Calculated properties

Calculations on TiSiC2(11-20) in P63mc (4.8 Å thin film) with PBE yield an ionization potential of 4.46 eV. With PBE, we obtain for Cs2PbSnBr3Cl3 in Cmmm (remark: doubtful: the cell and its end members may not have kept one structure) an energy of mixing from Cs2PbSnBr6 and Cs2PbSnCl6 in the P4/mmm structure of 2.684 meV/atom. Calculations on TiPtNiAl3 in Amm2 with PBEsol yield a density of states within about 0.2 eV of the Fermi level of 0.513 states/eV per atom. Calculations on W2Ta(10-10) in P-3m1 (15.8 Å thin film) with EAM (force field) yield a surface energy of 2.83 J/m2. With LDA, we obtain for V substituting for Zr (site 2 of 2) in Zr2GeSiO8 in I-4 (1 in 4) a net spin moment of the cell of 1 μB and a largest spin moment on one atom of 0.801 μB. Calculations on a neutral Co-on-vanadium antisite defect in quaternary Heusler VFeCoSi (32 atoms/cell) with PBE yield a density of states within about 0.4 eV of the Fermi level of 0.739 states/eV per atom, a spin polarisation near the Fermi level of 38.80 %, a net spin moment of the cell of 15.82 μB and a largest spin moment on one atom of 1.342 μB. Calculations on CdTe with PBE yield a computed widest gap near the Fermi level of 0.616 eV and a computed gap between filled and empty levels of 0.616 eV. As measured, CdTe (F-43m) has a band gap of 1.45 eV (cubic). Calculations on a neutral Mo vacancy (site 1 of 3) in WMo3Se2Te6 in P3m1 (36-atom cell, from the pure elements) with rVV10 yield a formation energy of 3.14 eV. Calculations on CsScBr3 in Pm-3m with PBE yield a bulk modulus of 27 GPa. Calculations on ordered In0.75Al0.25Sb in Cm with SevenNet-l3i5+D3(BJ) (machine-learned potential) yield an elastic Debye temperature of 161.4 K. With PBEsol, we obtain for the neutral Zn vacancy (site 1 of 2) in MgZn2O3 in P63mc (48 atoms/cell) (remark: doubtful: the moment doesn't fit the electron count, so bands are partly filled on this k-mesh) a net spin moment of the cell of 1.631 μB and a largest spin moment on one atom of 0.330 μB. Calculations on VSb2(101) in I4/mcm (6.3 Å thin film) with PBEsol yield a work function of 4.38 eV. With PBE, we obtain for a neutral Cu vacancy (site 2 of 2) in LiCu3 in Fmmm (under -0.5% of biaxial strain in the (110) plane, 32-atom cell, Cu-rich) a formation energy of 0.94 eV. Calculations on the neutral Ti vacancy in Zr2TiN3 in P2/m (24-atom supercell, referenced to the pure elements) with r²SCAN yield a formation energy of 2.45 eV. With HSE06@PBE, we obtain for the (11-20) surface of InGaZnO4 in R3m (8.4 Å film) an ionization potential of 7.50 eV. Calculations on the (110) surface of NbZrCN in P4/mmm (6.7 Å film) with PBEsol yield a mean distance to the nearest neighbour of 2.183 Å, a distance between the film's outermost nuclei of 4.619 Å and a shortest distance between two atoms of 2.074 Å. With LDA, we obtain for a neutral Sn-on-Se antisite in Janus SnSSe in P3m1 (27-atom cell, from the pure elements) (remark: doubtful: it includes the strain energy of another functional's geometry) a formation energy of 1.43 eV. With PBE, we obtain for ordered In0.5Al1.25Ga0.25O3 in P1 (remark: doubtful) a hole mass (harmonic mean over directions) of 3.106 m_e. With HSE06@PBE, we obtain for t-ZrO2 a computed smallest direct gap of 6.206 eV. When ZrO2 (tetragonal, P42/nmc) is measured, the smallest direct gap is 5.87 eV (film, nanostructure, 5 nm layers in Al2O3 nanolaminate, Al2O3 absorption subtracted, optical transmission and reflection). With LDA, we obtain for the neutral P vacancy (next to 4 Al) in ordered Ga0.25Al0.75P0.75As0.25 in R3m (32-atom supercell, referenced to the pure elements) (remark: doubtful) a formation energy of 3.98 eV. Calculations on a neutral Sb vacancy in InGa2As2Sb in P3m1 (24-atom cell, from the pure elements) with LDA yield a formation energy of 2.59 eV. With PBE, we obtain for Y3AlF12 in Im-3m a volume of 18.9 Å³/atom. Calculations on the neutral Li vacancy in LiC in Immm (-1.2% biaxial (001) strain, 32-atom supercell, Li-rich conditions) with PET-OMat-S+D3(BJ) (machine-learned potential) yield a formation energy of 3.04 eV. With PBEsol, we obtain for ordered Cd0.5Hg0.5Te0.25S0.25Se0.5 in Pm a volume of 29.1 Å³/atom. With PBE, we obtain for a sheet of 1T-TiSe2 in P-3m1 (2 layers) a work function of 5.40 eV. With HSE06, we obtain for alpha-CaF2(111) (12.5 Å thin film) a computed smallest direct gap of 8.791 eV. As measured, bulk CaF2 (Fm-3m) has a smallest direct gap of 12.1 eV (far-UV reflectance). With HSE06+D3(BJ), we obtain for a neutral O interstitial in ZnSnAsP in Cc (32-atom cell) a computed widest gap near the Fermi level of 1.229 eV and a computed gap between filled and empty levels of 1.229 eV. With PBE, we obtain for the (010) surface of HfTiO4 in P21212 (10.2 Å film) (remark: doubtful: it includes the strain energy of another functional's geometry) a surface energy of 1.09 J/m2. With HSE06, we obtain for a sheet of tetradymite-type Sb2SeTe2 in R-3m (2 layers) an ionization potential of 4.90 eV. Calculations on a neutral native P interstitial in ordered RuP0.5Sb0.5 in Pmn21 (32-atom supercell, referenced to the pure elements) with r²SCAN+D3(BJ) (remark: doubtful: it includes the strain energy of another functional's geometry) yield a formation energy of 1.00 eV. With HSE06@PBE, we obtain for In4AlGaSe3S3 in Cm a computed band gap of 2.01 eV. With PBEsol, we obtain for In substituting for Sn (next to 1 Ge and 3 Sn) in Sn2Ge3 in Cm (25% In) a density of states within about 0.4 eV of the Fermi level of 0.180 states/eV per atom.